Q: What does GFN1-xTB (tight binding) give for TaTi4C5 (I4/m)?
A: The mean atomic volume is 9.3 A^3/atom.

Q: What does DFT (r2SCAN) give for hcp indium?
A: The mean atomic volume is 26.5 A^3/atom.
In experiments on In (I4/mmm), the volume is 25.49 Å³/atom (diffraction).

Q: What does HSEsol give for TiNbPtAl3 (Amm2)?
A: The mean atomic volume is 15.2 A^3/atom.

Task: estimate the vdW-DF3-opt1 result for Hg2AsI2 (P-1).
Answer: mean atomic volume 32.8 A^3/atom

Q: What does DFT (r2SCAN) give for Ga2PAs (Pmn21)?
A: The mean atomic volume is 21.5 A^3/atom.

Q: What does r²SCAN+rVV10 give for MnSnF6 (P-1) (remark: not the ground state; doubtful: it relaxed to a cell whose proportions differ from the given one's by over 8%)?
A: The mean atomic volume is 13.5 A^3/atom.
In the lab, MnSnF6 (R-3) shows a volume of 14.93 Å³/atom (diffraction).

Task: estimate the DFT (r2SCAN) result for Rb2Li2ThO4 (C2/m) ((010) plane strained biaxially by +0.75%).
Answer: mean atomic volume 16.3 A^3/atom

Q: What does rVV10 give for CdSbO2F (P21/m) (-0.5% biaxial strain in the (100) plane)?
A: The mean atomic volume is 16.0 A^3/atom.

Q: What does DFT-LDA give for VRh (Cmmm)?
A: The mean atomic volume is 12.9 A^3/atom.
When VRh (P4/mmm) is measured, the volume is 13.58 Å³/atom (diffraction).

Task: estimate the DFT (PBEsol) result for MgZnS2 (R-3m).
Answer: mean atomic volume 22.6 A^3/atom

Task: estimate the MACE-MPA-0 (machine-learned potential) result for RbGaGeCl6 (P312).
Answer: mean atomic volume 32.6 A^3/atom

Task: estimate the DFT (PBEsol) result for BaHN (I4mm).
Answer: mean atomic volume 16.8 A^3/atom

Task: estimate the PET-OMAD-S (machine-learned potential) result for ZrTiN2 (P-6m2).
Answer: mean atomic volume 10.5 A^3/atom

Task: estimate the DFT (PBEsol) result for Ca6InGaO2 (Fm-3m) (at a pressure of 4 GPa).
Answer: mean atomic volume 20.4 A^3/atom

Task: estimate the PBEsol+D3 result for bismuth oxyselenide (I4/mmm) ((110) plane strained biaxially by +1.5%).
Answer: mean atomic volume 18.8 A^3/atom
When unstrained Bi2O2Se (I4/mmm) is measured, the volume is 18.49 Å³/atom (diffraction).

Q: What does SevenNet-0 (machine-learned potential) give for Co2NiSi3P6 (C2) ((010) plane strained biaxially by -1.2%) (remark: doubtful: it relaxed to a cell whose proportions differ from the given one's by over 8%)?
A: The mean atomic volume is 16.2 A^3/atom.